Simulation summary

FeNb<sub>3</sub>Te<sub>6</sub> in #182 by r2SCAN+rVV10 -> cell volume per atom 25 Å³/atom
long-period superstructure ε-Cu<sub>3</sub>Sn by r2SCAN -> cell volume per atom 14 Å³/atom; vs experiment: volume = 14.27 Å³/atom (293 K, diffraction)
Pt<sub>5</sub>ZnGe in #123 by r2SCAN -> cell volume per atom 16 Å³/atom
Ti6Mn5Ru in Immm by r2SCAN -> cell volume per atom 14 Å³/atom